We ran LDA on VSnTe4 [P3m1] and found that its net spin moment is 0.2 Bohr magnetons per atom.
When Fe2Co3PtNi2 [Pmmm] is calculated with AM05, the net spin moment is 1.5 Bohr magnetons per atom.
We ran LDA on hexagonal FeTe [P63/mmc] (+0.5% uniaxial strain along [0001]) and found that its net spin moment is 1.0 Bohr magnetons per atom.
We ran LDA on NbMnS4 [Amm2] and found that its net spin moment is 0.0 Bohr magnetons per atom.
We ran LDA on Pb2HfRuO6 [C2/m] and found that its net spin moment is 0.2 Bohr magnetons per atom.
When CsBeCrF6 [P21/m] is calculated with PBE+U, the net spin moment is 0.0 Bohr magnetons per atom.
When Fe [Fm-3m] (AFM, alternating (001) planes) is calculated with PBE (remark: doubtful), the net spin moment is 0.0 Bohr magnetons per atom. In the lab, Fe (Im-3m) shows a saturation moment per atom of 2.22 μB (magnetization).
When CrSBr [Pmmn] is calculated with WC, the net spin moment is 1.0 Bohr magnetons per atom. Experimentally, it has a saturation moment per atom of 0.9167 μB (orthorhombic layered van der Waals, single crystal, in a saturating field, magnetization).
When MnTiCa2O6 [Fm-3m] (in the Sr2TiMnO6 lattice) is calculated with PBEsol, the net spin moment is 0.3 Bohr magnetons per atom.
We ran PBEsol on MnInF4 [P-43m] (remark: not the ground state) and found that its net spin moment is 0.7 Bohr magnetons per atom.
When Co8PN [P-42m] is calculated with PBEsol, the net spin moment is 0.8 Bohr magnetons per atom.
We ran r2SCAN on Re2VCsO8 [P-3m1] and found that its net spin moment is 0.3 Bohr magnetons per atom.
We ran PBE on MnCoSn2O6 [R3] (-3.6% biaxial strain in the (0001) plane) and found that its net spin moment is 0.2 Bohr magnetons per atom.
We ran AM05 on CrZrRuN3 [I4mm] (in the HfZrCrN3 lattice) and found that its net spin moment is 0.4 Bohr magnetons per atom.
When L12 MnPt3 (ferromagnetic) is calculated with PBE, the net spin moment is 1.1 Bohr magnetons per atom. Experimentally, MnPt3 (Cu3Au type, Pm-3m) has a saturation moment per atom of 1.01 μB (0 K, ordered state).
When ReSnS3Se [P3m1] (under an applied pressure of 1.5 GPa) is calculated with PBE, the net spin moment is 0.1 Bohr magnetons per atom.
When CrSSe [P3m1] (-4.5% (0001) biaxial strain) is calculated with rev-vdW-DF2, the net spin moment is 0.7 Bohr magnetons per atom.
When CrLi2Te2 [P-4m2] is calculated with HSE03, the net spin moment is 0.8 Bohr magnetons per atom.
When L21 FeCo2Si is calculated with r2SCAN, the net spin moment is 1.5 Bohr magnetons per atom. In experiments on it, the saturation moment per atom is 1.5 μB (Heusler L2_1, low temperature magnetometry).
When VScAs2 [R-3m] is calculated with PBEsol, the net spin moment is 0.4 Bohr magnetons per atom.
We ran LDA (VWN) on NiCu2Co [Cm] (in the CoPt2Ni lattice) and found that its net spin moment is 0.5 Bohr magnetons per atom.
When K2NaCrF6 [Fm-3m] is calculated with r2SCAN, the net spin moment is 0.3 Bohr magnetons per atom.
When CrV3O8 [Cmmm] (+1.5% (001) biaxial strain) is calculated with HSE06, the net spin moment is 0.4 Bohr magnetons per atom.
We ran PBE on A15 V3Ge (in the V3Si lattice) and found that its net spin moment is 0.0 Bohr magnetons per atom.
When FeLa2NaO6 [R-3] is calculated with vdW-DF-cx, the net spin moment is 0.3 Bohr magnetons per atom.
When GaMn3N [Pm-3m] (AFM, alternating (111) planes) is calculated with PBEsol, the net spin moment is 0.0 Bohr magnetons per atom.
We ran PBE on CoLu2Ge4 [Cmcm] and found that its net spin moment is 0.0 Bohr magnetons per atom.
When CoAg2F5 [C2/c] is calculated with r2SCAN, the net spin moment is 0.0 Bohr magnetons per atom.
When L12 FePd3 [Pm-3m] (+2.4% (001) biaxial strain) is calculated with WC, the net spin moment is 1.1 Bohr magnetons per atom. In the lab, unstrained FePd3 (Cu3Au type, Pm-3m) shows a saturation moment per atom of 1.06 μB (300 K).
We ran PBE on Fe3TeO6 [R3] (-0.75% uniaxial strain parallel to [0001]) and found that its net spin moment is 0.4 Bohr magnetons per atom.
We ran rev-vdW-DF2 on VSn2S6 [P-3m1] (at 1 GPa) and found that its net spin moment is 0.1 Bohr magnetons per atom.
We ran PBEsol on Co2Cu3 [R-3m] (+3% biaxial strain in the (0001) plane) and found that its net spin moment is 0.6 Bohr magnetons per atom.